## body-centered tetragonal elemental tin (I4/mmm, no. 139), biaxial ε∥ = -2.4%, (110) plane
PET-OMat-S (machine-learned potential) results
atomic volume: 27.4 Å^3/atom
experiment: unstrained Sn (I4/mmm): volume = 29.51 Å³/atom (diffraction)

## PbSnHf2O6 (P4/mmm)
MACE-MPA-0 (machine-learned potential) results
elastic stiffness c44: 58.88 GPa
Poisson's ratio (Voigt–Reuss–Hill average): 0.303
vL (polycrystal): 5.504 km/s
aggregate shear-wave velocity VS: 2.924 km/s
elastic-constant Debye temperature TD: 400.8 K

## NdZnSbO (P4/nmm), +0.75% biaxial strain in the (001) plane
DFT (LDA) results
density of electronic states g(E) within roughly 0.2 eV on either side of the Fermi level: 2.630 states/eV per atom
spin polarisation near the Fermi level: 95.96 %
max. atomic spin moment ms: 2.954 μ_B
total energy per atom referenced to zero strain: 0.710 meV per atom
⟨σ∥⟩ (tension positive): 0.978 GPa

## trigonal Cu₂AlGaO₄ (P-3m1, no. 164)
DFT (PBEsol) results
remark: without LO-TO splitting
highest optical phonon frequency at Γ: 780 cm^-1

## monoclinic Ge₃Sc₂Se₃Te₃ (C2/m, no. 12), ε_[001] = +1.6%, uniaxial
DFT (PBE) results
longest center-to-vertex distance in the Sc coordination polyhedron: 3.060 Å
strain averaged over the two transverse directions: -0.448 %

## cubic KNaO (F-43m, no. 216)
PET-OMAD-S (machine-learned potential) results
atomic volume: 18.0 Å^3/atom

## Al2TeS (Fmmm)
DFT (r2SCAN) results
longest center-to-vertex distance in the S coordination polyhedron: 2.252 Å

## WMoS₄, freestanding sheet, +1% in-plane uniaxial strain perpendicular to the shortest lattice vector
Stillinger-Weber (force field) results
total energy per atom referenced to zero strain: 0.955 meV per atom
uniaxial membrane stress (negative in compression): 1.081 N/m

## hexagonal Cd₄Ca₄As₃PCl₄ (P-6m2, no. 187), biaxial ε∥ = +0.5%, (0001) plane
DFT (PBE) results
lattice parameter a: 9.425 Å
cell parameter along the c axis: 6.053 Å
calculated density: 3.592 g cm⁻³
average nearest-neighbor distance: 2.703 Å
shortest P–X distance (X in the first shell): 2.652 Å
longest center-to-vertex distance in the P coordination polyhedron: 2.652 Å

## cubic Mn₃Pt (Pm-3m, no. 221)
DFT (PBEsol) results
remark: not the ground state
magnetic moment: 0.43 μB per atom

## hexagonal hafnium(III) nitride (P6₃/mmc, no. 194), biaxial ε∥ = -0.5%, (0001) plane
PW91 results
remark: doubtful
average band velocity magnitude at EF: 4.860 10⁵ m/s

## monoclinic W₃MoSe₄Te₄ (Pm, no. 6)
rev-vdW-DF2 results
shortest Se–X distance (X in the first shell): 2.541 Å
longest center-to-vertex distance in the Se coordination polyhedron: 2.563 Å

## orthorhombic lutetium orthoniobate (Cmmm, no. 65)
DFT (PBEsol) results
ΔEf: -3.09 eV atom⁻¹

## orthorhombic W₂IrCu (Pmm2, no. 25)
DFT (PBE) results
wavenumber of the lowest-lying optical phonon at the Brillouin zone centre (negative if imaginary): 80.95 cm^-1

## trigonal Ni₄AlAs₃ (P-3m1, no. 164), P-3m1 ordering, 25% unlike pairs
DFT (PBE) results
remark: doubtful: it includes the strain energy of another functional's geometry
ΔEf: -0.31 eV atom⁻¹

## trigonal barium diiodide (P-3m1, no. 164)
PBEsol+D3(BJ) results
calculated direct band gap: 3.785 eV

## cubic niobium monophosphide (Fm-3m, no. 225)
DFT (PBE) results
density of electronic states g(E) within roughly 0.2 eV on either side of the Fermi level: 0.721 states/eV per atom
average band velocity magnitude at EF: 6.902 10⁵ m/s

## α-quartz silicon(IV) oxide
DFT (PBEsol) results
atomic volume: 12.8 Å^3/atom
experiment: volume = 12.55 Å³/atom (diffraction)

## monoclinic magnesium titanium trioxide (C2/m, no. 12)
DFT (PBEsol) results
bulk modulus B0: 157 GPa
experiment: MgTiO3 (R-3): bulk modulus = 161 GPa (single crystal, high-pressure single-crystal X-ray diffraction)

## monoclinic Pb₆SSe₃Te₂ (Pm, no. 6), ε_[001] = -1.5%, uniaxial
PET-OMat-S (machine-learned potential) results
total energy per atom referenced to zero strain: 0.784 meV per atom
axial stress under uniaxial loading (tensile positive): -0.528 GPa

## rhombohedral RbZn₂BO₃F₂ (R32, no. 155)
HSE06@PBE results
calculated direct band gap: 6.018 eV

## Cu2NI (I-4m2), at 2 GPa
DFT (LDA) results
lattice parameter a: 3.524 Å
cell parameter along the c axis: 11.84 Å
calculated density: 6.053 g cm⁻³
average nearest-neighbor distance: 1.995 Å
shortest I–X distance (X in the first shell): 2.558 Å
longest center-to-vertex distance in the I coordination polyhedron: 2.558 Å

## trigonal CoAgAl₂ (P3m1, no. 156)
MACE-MPA-0 (machine-learned potential) results
G_VRH: 36.84 GPa
isotropic Young's modulus in the Voigt–Reuss–Hill (VRH) scheme: 99.38 GPa
elastic stiffness c11: 159.7 GPa
elastic stiffness c12: 85.89 GPa
elastic stiffness c13: 75.17 GPa
elastic stiffness c33: 194.6 GPa

## h-boron nitride (P6₃/mmc, no. 194), at a pressure of 1 GPa
r²SCAN+rVV10 results
lattice parameter a: 2.499 Å
cell parameter along the c axis: 6.392 Å
calculated density: 2.384 g cm⁻³
average nearest-neighbor distance: 1.443 Å
shortest B–X distance (X in the first shell): 1.443 Å
longest center-to-vertex distance in the B coordination polyhedron: 1.443 Å
experiment: BN (hexagonal, graphite type, P63/mmc) at ambient pressure: a = 2.51, c = 6.69 Å (298 K); BN (hexagonal, h-BN, P63/mmc) at ambient pressure: density = 2.279 g/cm³ (X-ray density)

## Ga3AlN4 (P3m1), at 5 GPa
DFT (PBEsol) results
relative volume change: -2.433 %

## tetragonal zirconium(IV) oxide, biaxial ε∥ = -2%, (110) plane
DFT (PBEsol) results
total energy per atom referenced to zero strain: 13.07 meV per atom
⟨σ∥⟩ (tension positive): -9.505 GPa

## GeSnSe4, sheet, +2.4% biaxial strain in its plane
DFT (PBE) results
EA: 5.67 eV

## CsCl-type LaMg, biaxial ε∥ = -1%, (110) plane
DFT (PBEsol) results
density of electronic states g(E) within roughly 0.2 eV on either side of the Fermi level: 1.023 states/eV per atom
average band velocity magnitude at EF: 3.559 10⁵ m/s
total energy per atom referenced to zero strain: 1.445 meV per atom
⟨σ∥⟩ (tension positive): -0.849 GPa

## rhombohedral KNa₄LiSb₂ (R-3m, no. 166)
SevenNet-0+D3(BJ) (machine-learned potential) results
atomic volume: 28.6 Å^3/atom

## monoclinic Sn₂S₃Te (C2, no. 5)
DFT (PBEsol) results
atomic volume: 30.0 Å^3/atom

## orthorhombic TaNbN₂ (Pmm2, no. 25)
DFT (PBE) results
ΔEf: -1.17 eV atom⁻¹

## orthorhombic barium orthoplumbate (Pbam, no. 55), in the Sr₂PbO₄ lattice
PBE0@PBE results
calculated direct band gap: 3.942 eV